Calculated properties

With r2SCAN+rVV10, we obtain for C11b MoGe2 (-0.5% biaxial strain in the (001) plane) a D(E) averaged from about 0.2 eV below to about 0.2 eV above EF of 0.190 states/eV per atom and an average electron speed at the Fermi level of 4.078 10⁵ m/s.
With DFT (PBEsol), we obtain for CaHfCd6 (No. 123) (+0.8% uniaxial strain along [100]) a D(E) averaged from about 0.2 eV below to about 0.2 eV above EF of 0.602 states/eV per atom, a strain energy Es of 0.307 meV atom⁻¹ and a uniaxial normal stress (compression negative) of 0.733 GPa.
With DFT (r2SCAN), we obtain for CsKMoF6 (F-43m) (+2.4% uniaxial strain along [111]) a D(E) averaged from about 0.2 eV below to about 0.2 eV above EF of 0.822 states/eV per atom, a near-EF spin polarization of 100 % and a maximum spin magnetic moment on a single atom of 1.729 μ_B.
Calculations on HfWSiPd (No. 47) (at 10 GPa) with DFT (PBE) yield a D(E) averaged from about 0.2 eV below to about 0.2 eV above EF of 0.529 states/eV per atom.
Calculations on Ba4Bi2PN (No. 38) with r2SCAN+SOC (remark: doubtful) yield a D(E) averaged from about 0.2 eV below to about 0.2 eV above EF of 0.447 states/eV per atom.
With DFT (PBE), we obtain for FeO (Fm-3m) a D(E) averaged from about 0.2 eV below to about 0.2 eV above EF of 0.660 states/eV per atom, an average electron speed at the Fermi level of 3.111 10⁵ m/s, a near-EF spin polarization of -99.51 % and a maximum spin magnetic moment on a single atom of 3.462 μ_B. As measured, it has an ordered moment of 4.03 μB (for Fe, for the composition Fe₀.₉₉O, at 8 K, by neutron diffraction, on a powder).
Calculations on Li2AuSn (No. 216) with optB88-vdW yield a D(E) averaged from about 0.2 eV below to about 0.2 eV above EF of 0.262 states/eV per atom and an average electron speed at the Fermi level of 10.25 10⁵ m/s.
Calculations on TaWSSe3 (P3m1) (-2% uniaxial strain along [11-20]) with PBE+D3(BJ) yield a D(E) averaged from about 0.2 eV below to about 0.2 eV above EF of 0.444 states/eV per atom, a strain energy Es of 4.590 meV atom⁻¹ and a uniaxial normal stress (compression negative) of -3.782 GPa.
Calculations on PbI4 (No. 215) with DFT (LDA) yield a D(E) averaged from about 0.2 eV below to about 0.2 eV above EF of 0.950 states/eV per atom.
With DFT (PBEsol), we obtain for SrMn2As2 (No. 164) (on the lattice of SrMn2P2) a D(E) averaged from about 0.2 eV below to about 0.2 eV above EF of 0.669 states/eV per atom, a near-EF spin polarization of 26.70 % and a maximum spin magnetic moment on a single atom of 1.894 μ_B. Measurements on unstrained SrMn2As2 (trigonal CaAl2Si2-type, P-3m1) find an ordered moment of 3.6 μB (for Mn, neutron diffraction).
Calculations on SnSi2 (I4/mmm) with DFT (LDA) yield a D(E) averaged from about 0.2 eV below to about 0.2 eV above EF of 0.454 states/eV per atom, an average electron speed at the Fermi level of 12.46 10⁵ m/s and a total-energy difference E − E_I41/amd of 112.0 meV atom⁻¹.
With DFT (PBEsol), we obtain for LiCu (No. 221) a D(E) averaged from about 0.2 eV below to about 0.2 eV above EF of 0.307 states/eV per atom and an average electron speed at the Fermi level of 8.047 10⁵ m/s.
Calculations on Pt2BeSi (No. 225) with DFT (PBE) yield a D(E) averaged from about 0.2 eV below to about 0.2 eV above EF of 0.447 states/eV per atom and an average electron speed at the Fermi level of 7.282 10⁵ m/s.
Calculations on MnWSn (No. 194) (on the lattice of MnFeSn) with DFT (PBEsol) yield a D(E) averaged from about 0.2 eV below to about 0.2 eV above EF of 0.602 states/eV per atom, a near-EF spin polarization of -0.65 % and a maximum spin magnetic moment on a single atom of 2.081 μ_B.
With DFT (LDA), we obtain for hexagonal MoP (at 5 GPa) a D(E) averaged from about 0.2 eV below to about 0.2 eV above EF of 0.361 states/eV per atom and an average electron speed at the Fermi level of 6.617 10⁵ m/s.
Calculations on CoCu3 (No. 47) (+3% biaxial strain in the (001) plane) with RPBE yield a D(E) averaged from about 0.2 eV below to about 0.2 eV above EF of 0.905 states/eV per atom, an average electron speed at the Fermi level of 2.887 10⁵ m/s, a near-EF spin polarization of -65.24 % and a maximum spin magnetic moment on a single atom of 1.528 μ_B.
With DFT (PBE), we obtain for GeSb2Te4 (No. 166) (remark: doubtful) a D(E) averaged from about 0.2 eV below to about 0.2 eV above EF of 0.323 states/eV per atom.
Calculations on B2 RuAl (Pm-3m) (+0.75% biaxial strain in the (111) plane) with AM05 yield a D(E) averaged from about 0.2 eV below to about 0.2 eV above EF of 0.786 states/eV per atom, an average electron speed at the Fermi level of 5.610 10⁵ m/s, a strain energy Es of 2.172 meV atom⁻¹ and a mean biaxial stress (tension positive) of 3.354 GPa.
Calculations on Ru3Co5 (No. 25) with DFT (LDA) yield a D(E) averaged from about 0.2 eV below to about 0.2 eV above EF of 1.491 states/eV per atom.
With DFT (LDA), we obtain for ordered Ba0.5Sr0.5NbO3 (No. 225) (+1.5% biaxial strain in the (001) plane, other dimensions held) a D(E) averaged from about 0.2 eV below to about 0.2 eV above EF of 0.248 states/eV per atom, a strain energy Es of 8.684 meV atom⁻¹ and a mean biaxial stress (tension positive) of 6.817 GPa.
Calculations on LuPtBi (F-43m) (on the lattice of LaPtBi) with revPBE yield a D(E) averaged from about 0.2 eV below to about 0.2 eV above EF of 0.145 states/eV per atom.
Calculations on TaMoSe4 (No. 187) with r2SCAN+rVV10 yield a D(E) averaged from about 0.2 eV below to about 0.2 eV above EF of 0.413 states/eV per atom.
With LAK, we obtain for Ti2NbC2N (No. 107) a D(E) averaged from about 0.2 eV below to about 0.2 eV above EF of 0.325 states/eV per atom.
Calculations on ordered Ta0.4Nb0.6N (No. 12) (at 16 GPa) with optB88-vdW yield a D(E) averaged from about 0.2 eV below to about 0.2 eV above EF of 0.353 states/eV per atom.
With DFT (PBEsol), we obtain for Ni8CO (No. 123) (no spin) a D(E) averaged from about 0.2 eV below to about 0.2 eV above EF of 1.524 states/eV per atom and a relative energy E_rel (FM-initialized state taken as zero) of 7.53 meV per Ni atom.
Calculations on PtCu3As2 (No. 115) (+3% shear strain between [001] and [110]) with DFT (LDA) yield a D(E) averaged from about 0.2 eV below to about 0.2 eV above EF of 0.379 states/eV per atom and a strain energy Es of 0.459 meV atom⁻¹.
Calculations on VSiC2 (No. 186) with DFT (PBEsol) yield a D(E) averaged from about 0.2 eV below to about 0.2 eV above EF of 0.493 states/eV per atom.
Calculations on Sb2InP3 (P-6m2) with DFT (PBEsol) yield a D(E) averaged from about 0.2 eV below to about 0.2 eV above EF of 0.372 states/eV per atom.
With rSCAN, we obtain for PtCu4 (No. 166) (+0.5% biaxial strain in the (0001) plane) a D(E) averaged from about 0.2 eV below to about 0.2 eV above EF of 0.325 states/eV per atom.
With DFT (PBE), we obtain for ordered Mg0.5Cd0.5CuO2 (No. 6) (remark: doubtful: the cell isn't fully relaxed) a D(E) averaged from about 0.2 eV below to about 0.2 eV above EF of 0.898 states/eV per atom and a maximum spin magnetic moment on a single atom of 0.015 μ_B.
With DFT (PBE), we obtain for Ti3CN2 (No. 164) a D(E) averaged from about 0.2 eV below to about 0.2 eV above EF of 0.394 states/eV per atom.
With optB86b-vdW, we obtain for ordered Hf0.5Zr0.5N (No. 187) (+0.5% uniaxial strain along [1-100]) a D(E) averaged from about 0.2 eV below to about 0.2 eV above EF of 0.266 states/eV per atom, a strain energy Es of 0.371 meV atom⁻¹ and a uniaxial normal stress (compression negative) of 2.224 GPa.